Calculated properties

r2SCAN+D3(BJ) gives B2 BaTe (at 6 GPa) a volume of 33 Å³ per atom. In experiments on BaTe (Fm-3m) at ambient pressure, the volume is 42.62 Å³/atom (diffraction).